compound, space group, case, theory, remark, result, lab value
D0c Pt3Al, -, -, PET-OMAD-S (machine-learned potential), -, volume 14.5 Å³/atom, -
α-CaF2, -, "+2% biaxial strain in the (111) plane, other dimensions held", LDA, -, calculated band gap 6.83 eV, unstrained CaF2 (Fm-3m): band gap = 12.0 eV (approximate value)
ordered Sc0.5Al0.5N, R-3m, -2.4% biaxial strain in the (0001) plane, PBEsol, -, lattice constant a 2.957 Å; lattice constant c 14.81 Å; density 4.441 g/cm³; mean distance to the nearest neighbour 2.079 Å; shortest distance from N to its first shell of neighbours 2.050 Å; longest distance from N to its first shell of neighbours 2.166 Å, -
A15 V3Co, -, -, PBEsol, -, formation energy -0.23 eV/atom, -
body-centered cubic Nb, -, -, revPBE, -, density of states within about 0.2 eV of the Fermi level 1.483 states/eV per atom; mean Fermi velocity 5.720 10⁵ m/s, -
rutile PbO2, -, at 6 GPa, PBEsol, without LO-TO splitting, highest zone-center phonon 664 cm-1, PbO2 (P42/mnm) at ambient pressure: highest zone-centre phonon = 653 cm⁻¹ (Raman)
L12 ZrAl3, -, -, optB88-vdW, -, density of states within about 0.2 eV of the Fermi level 0.439 states/eV per atom; mean Fermi velocity 7.544 10⁵ m/s, -
AlBP2, R3m, -, PET-OMAD-S (machine-learned potential), -, elastic constant C44 59.64 GPa; Poisson's ratio (Hill average) 0.247; Vickers hardness (empirical estimate) 9.564 GPa; longitudinal speed of sound in a polycrystal 8.480 km/s; transverse speed of sound in a polycrystal 4.913 km/s; elastic Debye temperature 647.2 K, -